Calculated properties

| Formula | Symmetry | Case | Method | Remark | Result | measured |
|---|---|---|---|---|---|---|
| CdHg3Te4 | I-42m, tetragonal | under biaxial strain of -2% in the (100) plane | PBEsol | - | V/N 34.0 Å³ per atom | - |
| Rb2CaMgSb2 | P-4m2, tetragonal | - | vdW-DF3-opt2 | doubtful | direction-averaged hole mass mh (harmonic mean) 0.835 m₀ | - |
| Pt4CoAl5 | P4/mmm, tetragonal | - | v2-sregTM | - | mean density of states in a window of roughly ±0.2 eV centred on EF 0.338 states/eV per atom; spin polarization near EF 7.07 %; maximum spin magnetic moment on a single atom 0.873 μB | - |
| Pb4Sn2Se5Te | P3m1, trigonal | at 2 gigapascals | HSE06 | doubtful: the k-mesh, or the interpolation on it, may be too coarse | V/N 28.7 Å³ per atom | - |
| MgPt4Ag | F-43m, cubic | - | HSE06 | - | calculated bandgap energy 0.00 eV | - |
| ZrNbGaC | P-6m2 | P-6m2 order with 0% unlike pairs | r²SCAN | - | mean density of states in a window of roughly ±0.4 eV centred on EF 0.378 states/eV per atom; energy relative to the P-6m2 ordering with 33% unlike pairs 21.62 meV/atom | - |
| RePd5 | Cmmm, orthorhombic | under biaxial strain of +1.2% in the (001) plane | r²SCAN | - | a-axis lattice constant 3.945 Å; lattice parameter b 11.81 Å; c lattice constant 3.838 Å; density 13.35 g/cm³; mean nearest-neighbour distance 2.696 Å; shortest Pd–neighbor distance in the first coordination shell 2.683 Å | - |
| Nb3Cr | P63/mmc | - | SevenNet-l3i5 (machine-learned potential) | without LO-TO splitting | maximum zone-center phonon frequency (no LO-TO splitting) 341 1/cm | - |
| NbWAu8 | P4/m, tetragonal | - | r²SCAN | - | V/N 17.2 Å³ per atom | - |
| NiAgCu6 | Pmm2, orthorhombic | - | LDA | - | calculated bandgap energy 0.00 eV | - |
| C8H10INO | P-1, triclinic | - | SevenNet-0+D3(BJ) (machine-learned potential) | - | Voigt–Reuss–Hill shear modulus 6.66 GPa; polycrystalline Young's modulus (Hill) 17.29 GPa; νH 0.298 | - |
| PPbF7 | P-1, triclinic | - | optPBE-vdW | - | V/N 12.9 Å³ per atom | - |
| V5OsSi2 | P-4m2, tetragonal | - | r²SCAN-L | doubtful: it includes the strain energy of another functional's geometry | enthalpy of formation -0.54 eV per atom | - |
| Sc2Mn2Ga2C | C2/m, monoclinic | at 20 gigapascals | r²SCAN-L | - | mean density of states in a window of roughly ±0.2 eV centred on EF 0.483 states/eV per atom | - |
| K2NiF4-type Ca2GeO4 | I4/mmm | -1.5% biaxial strain in the (001) plane | rigid-ion Morse (force field) | - | V/N 11.5 Å³ per atom | unstrained Ca2GeO4 (Pnma): volume = 14.46 Å³/atom (295 K, diffraction) |
| NiCuAl | Imma, orthorhombic | - | HISS | - | calculated bandgap energy 0.00 eV | - |
| SrPbW2O8 | I-4, tetragonal | - | r²SCAN | - | me* 1.46 m₀ | - |
| TiAu4 | I4/m, tetragonal | +1.5% [110] uniaxial strain | HSE06 | - | V/N 16.9 Å³ per atom | - |
| CaLaLiIn | F-43m, cubic | - | PBEsol | - | mean density of states in a window of roughly ±0.4 eV centred on EF 0.723 states/eV per atom | - |
| W2MoGe2Si4 | Fmm2 | - | PET-OMat-S (machine-learned potential) | - | V/N 14.2 Å³ per atom | - |
| PbMg2Cl6 | P-31m, trigonal | - | r²SCAN | - | density 3.447 g/cm³; mean nearest-neighbour distance 2.545 Å; a-axis lattice constant 6.479 Å; c lattice constant 6.210 Å; average nearest-neighbor distance at the 6-coordinate Mg site 2.499 Å | - |
| NaLiMoO4 | I-4, tetragonal | - | PET-OMat-S (machine-learned potential) | - | V/N 16.6 Å³ per atom | - |
| FeNi2Al3 | P4/mmm, tetragonal | - | PET-OMat-S (machine-learned potential) | - | K0 164 GPa | - |
| Sc2InGa2N5 | R3m, rhombohedral | - | PBEsol | - | enthalpy of formation -0.84 eV per atom | - |
| ReCl6 | P-31m, trigonal | - | rev-vdW-DF2 | - | total magnetic moment per atom 0.14 μ_B/atom | - |
| Mo2Re2S3Te5 | P3m1, trigonal | - | vdW-DF-cx | - | mean density of states in a window of roughly ±0.4 eV centred on EF 0.486 states/eV per atom; spin polarization near EF 3.55 %; maximum spin magnetic moment on a single atom 0.197 μB | - |
| Pt2Ni9Ge | I4/mmm, tetragonal | ordered, space group I4/mmm, 67% unlike pairs | PBEsol | - | energy difference ΔE with respect to the P4/mmm ordered configuration 1.157 meV/atom; νH 0.325; polycrystalline P-wave velocity 5.424 km s⁻¹; polycrystalline transverse sound velocity 2.760 km s⁻¹; Debye temperature from elastic constants 408.8 K | - |
| γ-TiAl | - | +0.5% [001] uniaxial strain | r²SCAN | - | calculated bandgap energy 0.00 eV | unstrained TiAl (phase not stated): band gap = 0 eV (metallic, no gap) |
| AlBNP | C2/m, monoclinic | - | rev-vdW-DF2 | - | me* 0.56 m₀ | - |
| VCuO2 | P6_3/mmc, hexagonal | in the unit cell of ScCuO2 | PBEsol | - | mean density of states in a window of roughly ±0.2 eV centred on EF 1.111 states/eV per atom; spin polarization near EF 100 % | - |
| FeNiAl2 | P4/mmm, tetragonal | - | LDA | - | enthalpy of formation -0.62 eV per atom | AlFe0.5Ni0.5 (alloy, Pm-3m): formation enthalpy = -89 kJ/mol (high-temperature direct synthesis calorimetry) |
| A15 V3Ni | - | -3% [111] uniaxial strain | PET-OMAD-S (machine-learned potential) | - | V/N 12.1 Å³ per atom | - |